First-principles data

- halite (NaCl): r2SCAN CBM effective mass 0.41 m₀
- calcite CaCO3 [R-3c, no. 167]: r2SCAN CBM effective mass 1.90 m₀
- BGaP2 [P-4m2, no. 115]: r2SCAN+D3(BJ) CBM effective mass 0.26 m₀
- wurtzite ZnS [P6_3mc, no. 186], -3% (0001) biaxial strain: PBEsol+D3 CBM effective mass 0.18 m₀; vs observed: unstrained ZnS (P63mc): electron mass = 0.28 m_e (experimental value quoted from Madelung's 1992 compilation)
- KLaTe2 [R-3m, no. 166]: LDA CBM effective mass 0.48 m₀
- YGaN2 [P-4m2, no. 115]: PBEsol CBM effective mass 0.22 m₀
- zinc-blende GaP [F-43m]: LDA (VWN) CBM effective mass 0.30 m₀; vs observed: electron mass = 0.25 m_e (n-type, cyclotron mass, B along [100], pulsed-field cyclotron resonance)
- BPSe4 [I-4]: PBE CBM effective mass 0.85 m₀
- cubic CdS [F-43m, no. 216]: SCAN CBM effective mass 0.15 m₀; vs observed: CdS (P63mc): electron mass = 0.21 m_e (average weighted mass)
- NaNCO [R3m]: PBE CBM effective mass 0.66 m₀
- SrS [Fm-3m, no. 225], cell parameters taken from CaS: PBEsol CBM effective mass 0.34 m₀
- CaGeN2 [R-3m, no. 166]: GLLB-SC CBM effective mass 0.38 m₀
- BeTe [F-43m, no. 216], [111] axis strained uniaxially by -0.5%: PBE+D3(BJ) CBM effective mass 0.29 m₀
- CaC2 [I4/mmm], at 5 GPa: PBE CBM effective mass 0.43 m₀
- wurtzite ZnO [P63mc], at 7.5 GPa: r2SCAN CBM effective mass 0.20 m₀; vs observed: ZnO (hexagonal, P63mc) at ambient pressure: electron mass = 0.27 m_e (300 K)
- MgZnO2 [P-4m2, no. 115], +0.8% (100) biaxial strain: r2SCAN CBM effective mass 0.29 m₀
- antifluorite Rb2S: r2SCAN+D4 CBM effective mass 0.36 m₀
- NaPCO [R3m, no. 160]: LAK CBM effective mass 1.39 m₀
- rock-salt NaF [Fm-3m]: PBE+D3 CBM effective mass 0.56 m₀
- 3C-SiC [F-43m], at 3 GPa: PBEsol CBM effective mass 0.29 m₀; vs observed: SiC (zincblende, F-43m) at ambient pressure: electron mass = 0.31 m_e
- PbCl2 [Fm-3m, no. 225], cell parameters taken from BaCl2: LDA CBM effective mass 0.48 m₀
- BN [F-43m], +2% biaxial strain in the (110) plane: GFN1-xTB (tight binding) CBM effective mass 0.95 m₀
- zincblende ZnSe [F-43m, no. 216], under 1.5 GPa pressure: GLLB-SC CBM effective mass 0.12 m₀; vs observed: ZnSe (cubic, F-43m) at ambient pressure: electron mass = 0.17 m_e
- LiBaAs [P-6m2, no. 187]: PBEsol CBM effective mass 0.12 m₀
- chalcopyrite CdGeP2 [I-42d]: PBEsol CBM effective mass 0.07 m₀
- rocksalt MgO, [001] axis strained uniaxially by -0.8%: PBE CBM effective mass 0.35 m₀
- SnSiO4 [I-4, no. 82], cell parameters taken from GeSiO4: r2SCAN CBM effective mass 0.53 m₀
- ScInN2 [P3m1, no. 156]: rev-vdW-DF2 CBM effective mass 0.20 m₀
- InAlN2 [P3m1, no. 156]: PBE CBM effective mass 0.16 m₀
- ZnSiN2 [R3m, no. 160]: vdW-DF CBM effective mass 0.21 m₀
- normal spinel MgGa2O4: PBE CBM effective mass 0.29 m₀
- ScAgO2 [P6_3/mmc, no. 194]: revTPSS CBM effective mass 0.56 m₀